r2SCAN meta-GGA gives the (103) YMn2Pd9 surface in P4/mmm, no. 123 a γ_surf of 1.69 J/m2. HSE06 hybrid DFT predicts that OsSbTe in P21/c has a calculated smallest direct gap of 1.78 eV. r2SCAN meta-GGA predicts that Fe8Ga2Sn in C2/m, no. 12 has a largest atom-resolved magnetic moment of 2.79 μ_B, a Js of 1.69 T, an unsigned degree of spin polarisation at EF of 28 % and a ferromagnetic stabilization energy relative to the lowest competing magnetic order of 59 meV per magnetic atom. In experiments on SrSiO3 (C2/c), the volume is 14.92 Å³/atom (293 K, diffraction). PBE0 gives alpha-SrSiO3 in C2/c a volume of 14.9 Å3/atom. r2SCAN meta-GGA predicts that the (010) surface of Y3Cu5 in Cmcm has a γ_surf of 1.12 J/m2. r2SCAN+rVV10 predicts that Rb3Au3As2 in R-3m has a K0 of 26 GPa. r2SCAN meta-GGA predicts that Zr2Sn3Si in Pmma has a ρ of 7.25 g/cm³, an energy relative to the most stable decomposition products of 150 meV atom⁻¹, an atomization energy per atom of 4.70 eV atom⁻¹ and a density of states at the Fermi level of 0.26 per eV per atom. Boltzmann equation in r2SCAN+U gives Ra2CrNbO6 in P63/mmc a relative contribution of phonon coherences to the lattice thermal conductivity at 300 K (BTE, r2SCAN+U) of 10.87 % and an average frequency-normalised phonon broadening at 300 K from r2SCAN+U Boltzmann transport calculations of 1.82 %. r2SCAN+rVV10 predicts that Rb3Ag3Bi2 in R-3m, no. 166 has a ρ of 6.11 g/cm³, an energy relative to the most stable decomposition products of 10 meV atom⁻¹ and an atomization energy per atom of 2.43 eV atom⁻¹. r2SCAN meta-GGA predicts that Zr3TiO8 in P-43m has a r2SCAN phonon thermal conductivity in the a direction at 300 K from Boltzmann transport theory of 4.95 W/mK, a κph(300 K) parallel to b from the Peierls–Boltzmann equation at the r²SCAN level of 4.95 W/mK, a lattice thermal conductivity along the c axis at 300 K (BTE, r2SCAN) of 4.95 W/mK, a mean free path above which phonons carry half of the heat at 300 K (Boltzmann transport, r²SCAN) of 11.1 nm, an isotope-pure κph at T = 300 K, averaged over directions (BTE, r2SCAN) of 4.97 W/mK and a four-phonon (4ph) share of scattering among the phonons responsible for heat transport at 300 K from the Peierls–Boltzmann equation in r2SCAN of 9.0 %. r2SCAN meta-GGA predicts that Sc5Ge3 in P63/mcm, no. 193 has a line resistivity at 8 nm linewidth and 300 K (square cross-section, r2SCAN with any spin-orbit coupling correction) of 111.2 μΩ cm, a Drude momentum relaxation time of electrons at 300 K in r2SCAN, with any spin-orbit coupling correction included of 19.4 fs, a phonon-limited resistivity at 77 K from the Ziman formula (r2SCAN, including any spin-orbit correction) of 11.21 μΩ cm, an unscreened plasma frequency (r2SCAN, spin-orbit corrected where applicable) of 1.71 eV, a (1/ρ)(dρ/dT) of the phonon-limited resistivity at 300 K in r2SCAN with any SOC correction of 0.376 % per K and an electrical resistivity anisotropy ratio (max/min) of 1.03. HSE06 hybrid DFT gives Al3O3(PO4) in R3m a calculated energy band gap of 7.42 eV. r2SCAN+rVV10 predicts that HfH2Te in R3m, no. 160 has a calculated smallest direct gap of 1.00 eV. Meep, on r2SCAN+U with the gap of HSE06 predicts that zircon gadolinium vanadate has a WGP extinction ratio at λ = 248 nm of 3.5 dB and a wire grid polariser transmission at 248 nm of 89 %. r2SCAN+rVV10 gives Cd2GeTe4 in I-4, no. 82 a calculated smallest direct gap of 0.90 eV. r2SCAN meta-GGA gives NbMoTe4 in P-6m2, no. 187 (wavelength: 3540, thickness: 10) a polarization contrast in reflectance at 3540 nm of 42 points.